Calculated properties

* rhombohedral Mo1 S2 [No. 160]: DFT-PBE formation energy per atom -0.89 eV/atom; vs measured: Mo1 S2 (P63/mmc): formation enthalpy = -276 kJ/mol
* zircon-type ScAsO4 [I41/amd]: DFT-HSE06 formation energy per atom -2.36 eV/atom
* hexagonal Nd1 Ru3 Si2 [No. 191]: DFT-r2SCAN formation energy per atom -0.67 eV/atom
* monoclinic H2 Mn2 N1 [No. 12]: DFT-r2SCAN formation energy per atom -0.21 eV/atom
* tetragonal Co1 O1 Tl8 [No. 129]: DFT-r2SCAN formation energy per atom -0.14 eV/atom
* cubic Ag1 Co8 S8 [No. 225]: DFT-r2SCAN formation energy per atom -0.36 eV/atom
* rhombohedral Ru1 Y2 Zn3 [No. 166]: DFT-r2SCAN formation energy per atom -0.41 eV/atom
* tetragonal Lu1 Os2 Si2 [No. 139]: DFT-PBEsol formation energy per atom -0.69 eV/atom
* orthorhombic Na1 O3 Tc1 [No. 62]: DFT-PBE formation energy per atom -1.60 eV/atom
* triclinic Ag1 Br4 Na1 [No. 2]: r²SCAN+rVV10 formation energy per atom -0.70 eV/atom
* rhombohedral Eu3 Rh4 Te5 Y4 [No. 166]: DFT-PBE formation energy per atom -1.23 eV/atom
* eta-Mo₆Co₆C: DFT-r2SCAN formation energy per atom 0.00 eV/atom
* K2Be3SiAs4 [C222]: DFT-PBE formation energy per atom -0.34 eV/atom
* monoclinic Eu1 O3 Rb3 [No. 12]: DFT-r2SCAN formation energy per atom -1.80 eV/atom
* tetragonal F13 Fe4 Tl3 [No. 139]: DFT-r2SCAN formation energy per atom -2.30 eV/atom
* monoclinic Au1 Cu1 I2 [No. 12]: r²SCAN+rVV10 formation energy per atom -0.10 eV/atom